DFT-r2SCAN predicts that MgSbTe<sub>2</sub>Br (space group C2/m) has a formation energy of -0.76 eV per atom. HSE06+D3 gives C<sub>32</sub>H<sub>22</sub>O<sub>2</sub> (space group P2<sub>1</sub>/c) (at p = 2 GPa) a lattice constant a of 5.436 Å, a lattice constant b of 7.002 Å, a lattice constant c of 25.41 Å, a density of 1.531 g/cm³, a mean distance to the nearest neighbour of 1.143 Å and a shortest distance from O to its first shell of neighbours of 1.361 Å. When C32H22O2 (P21/c) is measured, a = 5.729 Å (single crystal, 100 K, single-crystal X-ray diffraction, on the paper's own axes). DFT-PBEsol predicts that ordered Mo<sub>0.5</sub>W<sub>0.5</sub>B<sub>2</sub> (space group R-3m) (R-3m ordering, 14% unlike pairs) has a formation energy of -0.44 eV per atom. r2SCAN-L gives niobium gallium carbide (space group R-3m) a density of states within about 0.2 eV of the Fermi level of 0.462 states/eV per atom and a mean Fermi velocity of 4.687 10⁵ m/s. DFT-r2SCAN gives Ca2Ir2Pb (space group Immm) a volume of 22.9 Å³ per atom. DFT-r2SCAN predicts that NiCo<sub>2</sub>Nb<sub>3</sub>Si<sub>3</sub> (space group P3m1) has a density of states within about 0.2 eV of the Fermi level of 0.355 states/eV per atom. PET-OMAD-S (machine-learned potential) predicts that Cd<sub>2</sub>Os<sub>2</sub>LaC (space group P4/mmm) (remark: without LO-TO splitting) has a highest zone-center phonon of 480 cm⁻¹. DFT-PBEsol gives Fe3CoPt2 (space group C2/m) a volume of 12.6 Å³ per atom. DFT-PBEsol gives Mo<sub>6</sub>W<sub>2</sub>Nb<sub>3</sub>Ta (space group Immm) (at p = 6 GPa) a density of states within about 0.4 eV of the Fermi level of 0.497 states/eV per atom. DFT-PBEsol predicts that Sn2Te2Se (space group Cmc21) (-2.25% uniaxial strain along [100]) has a longest distance from Se to its first shell of neighbours of 3.007 Å and a mean transverse strain of 0.874 %. DFT-r2SCAN gives monoclinic AuCrS₂ (space group P2/c) (remark: not the ground state; without LO-TO splitting) a highest zone-center phonon of 397 cm⁻¹. DFT-r2SCAN gives ordered Ge<sub>2.5</sub>Si<sub>2.5</sub>C<sub>2</sub> (space group R3m) (at p = 2 GPa) a lattice constant a of 3.418 Å, a lattice constant c of 62.25 Å, a density of 4.362 g/cm³, a mean distance to the nearest neighbour of 2.030 Å, a shortest distance from Ge to its first shell of neighbours of 1.972 Å and a longest distance from Ge to its first shell of neighbours of 2.355 Å. PET-OMAD-S+D3(BJ) (machine-learned potential) gives Ca2Al2Te5 (space group P-3m1) (+0.8% biaxial strain in the (0001) plane) a volume of 30.7 Å³ per atom. PET-OMat-S (machine-learned potential) gives Al<sub>2</sub>MnV<sub>3</sub>C<sub>2</sub> (space group P3m1) a shear modulus (Hill average) of 117.9 GPa, a Young's modulus (Hill average) of 283.4 GPa, an elastic constant C11 of 312.7 GPa, an elastic constant C12 of 71.03 GPa, an elastic constant C13 of 90.81 GPa and an elastic constant C33 of 292.2 GPa. DFT-PBEsol predicts that double perovskite Ba2FeMoO6 (space group Fm-3m) (-2.4% biaxial strain in the (110) plane) has a density of states within about 0.2 eV of the Fermi level of 0.178 states/eV per atom, a spin polarisation near the Fermi level of -98.78 %, a largest spin moment on one atom of 3.677 μB, an energy relative to the unstrained cell of 15.21 meV/atom and a mean in-plane stress, positive in tension of -7.907 GPa. When Ba2FeMoO6 (Fm-3m) is measured, the ordered moment is 4.1 μB (for Fe, give or take 0.1, at 10 K, by neutron diffraction, on a powder). DFT-r2SCAN predicts that Ga<sub>5</sub>NAs<sub>2</sub>Sb<sub>2</sub> (space group R3m) has a lattice constant a of 4.005 Å, a lattice constant c of 49.28 Å, a density of 5.502 g/cm³ and a mean distance to the nearest neighbour of 2.349 Å.